[r2SCAN+rVV10] BaMnSn2Se4 (barium manganese tin selenide) (Cmcm): conduction-band effective mass = 0.70 m0
[r2SCAN] CsRb2K3F6 (cesium rubidium potassium fluoride) (C2/m): conduction-band effective mass = 0.50 m0
[r2SCAN] LaMoB4 (lanthanum molybdenum boride) (Pbam): conduction-band effective mass = 0.66 m0
[r2SCAN+U+rVV10] CsBiMnCl6 (P312): conduction-band effective mass = 1.70 m0
[r2SCAN+U] CsGdNiO3 (Cmcm): conduction-band effective mass = 6.30 m0
[r2SCAN] ReK2Rb2CsO6 (C2/m): conduction-band effective mass = 1.40 m0
[r2SCAN] Na3Si3N5 (P-1): conduction-band effective mass = 0.44 m0
[r2SCAN+U] SnCrSbO6 (P42nm): conduction-band effective mass = 0.36 m0
[r2SCAN+rVV10] PdN2F2 (C2/m): conduction-band effective mass = 13.00 m0
[r2SCAN] ZnO (zinc oxide) (R3m): conduction-band effective mass = 0.20 m0; vs measured: ZnO (P63mc): electron mass = 0.3 m_e
[r2SCAN+rVV10] C4H7N3O4S (P21/c): conduction-band effective mass = 6.10 m0
[r2SCAN] Sr3CuRhO6 (strontium copper rhodium oxide) (C2/c): conduction-band effective mass = 7.20 m0
[r2SCAN] WFeGe (tungsten iron germanide) (F-43m): conduction-band effective mass = 0.20 m0
[r2SCAN] scheelite-type YAsO4 (I41/a): conduction-band effective mass = 0.53 m0
[r2SCAN] BaSm2Ti3O10 (barium samarium titanium oxide) (Cmcm): conduction-band effective mass = 0.72 m0
[r2SCAN] Ca2InGaO5 (calcium indium gallium oxide) (Cmc21): conduction-band effective mass = 0.35 m0
[r2SCAN+rVV10] Sr3Ge2P4 (P21/c): conduction-band effective mass = 0.71 m0
[r2SCAN] Li2PbPuSe4 (lithium lead plutonium selenide) (P2/m): conduction-band effective mass = 13.00 m0
[r2SCAN+rVV10] Bi2AgSbS6 (R3): conduction-band effective mass = 2.10 m0
[r2SCAN+rVV10] K3YBi2Se6 (potassium yttrium bismuth selenide) (C2/m): conduction-band effective mass = 0.51 m0
[r2SCAN] Cs2KCdF5 (cesium potassium cadmium fluoride) (Immm): conduction-band effective mass = 0.50 m0
[HSE06+SOC] ZnGaSnSb3 (zinc gallium tin antimonide) (Imm2): conduction-band effective mass = 0.05 m0
[r2SCAN+rVV10] CdSrBaAsP (Cmc21): conduction-band effective mass = 0.22 m0
[r2SCAN] BaCdB2O5 (C2): conduction-band effective mass = 0.56 m0